Calculated properties

B2Ba2NiO6 (C2/m) | r²SCAN | mean atomic volume: 12.3 Å3/atom
AlInN2 (Cm) | PBEsol (remark: doubtful: it relaxed to a cell whose proportions differ from the given one's by over 8%) | mean atomic volume: 12.9 Å3/atom
Pb2SnSTe2 (P-3m1) | r²SCAN | mean atomic volume: 31.1 Å3/atom
AgCo2Cu6Ni6 (Fmm2) | PBEsol | mean atomic volume: 11.2 Å3/atom
Ir2O8RuTi (Imm2) | r²SCAN | mean atomic volume: 10.6 Å3/atom
epsilon-Ti2N (P42/mnm) | r²SCAN | mean atomic volume: 12.3 Å3/atom [expt.: volume 12.37 Å³/atom (diffraction)]
TaTe3 (P21/m) | PET-MAD-S 1.6+D3(BJ) (machine-learned potential) | mean atomic volume: 27.3 Å3/atom
BaBiCa (P4/nmm) | PET-OMat-S (machine-learned potential) | mean atomic volume: 40.3 Å3/atom
Rb2InBr5 (P4/mmm) | B3LYP | mean atomic volume: 42.8 Å3/atom
SbSeTi (Immm) | PBEsol | mean atomic volume: 20.3 Å3/atom
titanium orthosilicate (P63mc) | r2SCAN+rVV10 | mean atomic volume: 20.5 Å3/atom
BiSb3Ti4 (R3) | HSE12s | mean atomic volume: 19.6 Å3/atom